We ran GGA-PBEsol on a (111)-oriented slab of gold (about 12 Å thick, with iron in place of the outermost gold) and found that its net magnetic moment μ is 1.19 Bohr magnetons per atom.
We ran r2SCAN+rVV10 on H2NiO2 (P-3m1) and found that its net magnetic moment μ is 0.40 Bohr magnetons per atom.
We ran WC on the (111) L12 Fe3Pd surface (d_slab = 6.5 Å) and found that its net magnetic moment μ is 2.25 Bohr magnetons per atom.
When the (001) surface of Mn2SiGe (P21) (9.2 Å film) is calculated with GGA-PBE, the net magnetic moment μ is 0.86 Bohr magnetons per atom.
When ZrVS2Se2 (Pm) is calculated with DFT-LDA, the net magnetic moment μ is 0.17 Bohr magnetons per atom.
When PdNi3 (Pmmm) is calculated with WC, the net magnetic moment μ is 0.57 Bohr magnetons per atom. As measured, Ni0.75Pd0.25 (alloy, Fm-3m) has a saturation moment per atom of 0.59 μB.
When the (11-20) surface plane of CoCu intermetallic (P-6m2) (d_slab = 7.5 Å) is calculated with GGA-PBE, the net magnetic moment μ is 0.86 Bohr magnetons per atom.
When the (110) surface plane of FeCo2Ni3 intermetallic (P4mm) (d_slab = 6.9 Å) is calculated with GGA-PBEsol, the net magnetic moment μ is 1.37 Bohr magnetons per atom.
We ran GGA-PBEsol on the (110) surface of MnPtSb (F-43m) (10.9 Å film) and found that its net magnetic moment μ is 1.34 Bohr magnetons per atom.
When a (010)-oriented slab of CoFe intermetallic (~12 Å thick ({110} of the parent cubic lattice), outermost Fe replaced by Mn) is calculated with DFT-LDA, the net magnetic moment μ is 2.13 Bohr magnetons per atom.
We ran vdW-DF-C09 on Ni2MnGa (I4/mmm) and found that its net magnetic moment μ is 1.00 Bohr magnetons per atom. As measured, Ni2MnGa (phase not stated) has a saturation moment per atom of 1.04 μB (ground-state moment).
We ran GGA-PBEsol on Fe4Co6MnNi5 (Fmmm) and found that its net magnetic moment μ is 1.62 Bohr magnetons per atom.
We ran GGA-PBEsol on beta-cobalt and found that its net magnetic moment μ is 1.61 Bohr magnetons per atom. When Co (Fm-3m) is measured, the saturation moment per atom is 1.7 μB (close-packed cubic).
We ran WC on the (111) surface of Ni (Fm-3m) (14.0 Å film) and found that its net magnetic moment μ is 0.63 Bohr magnetons per atom.
When the (001) surface plane of Fe2Ni3 intermetallic (Immm) (d_slab = 6.3 Å) is calculated with GGA-PBE, the net magnetic moment μ is 1.57 Bohr magnetons per atom.
We ran rev-vdW-DF2 on the (11-20) surface plane of CoPt intermetallic (R-3m) (d_slab = 9.3 Å) and found that its net magnetic moment μ is 1.10 Bohr magnetons per atom.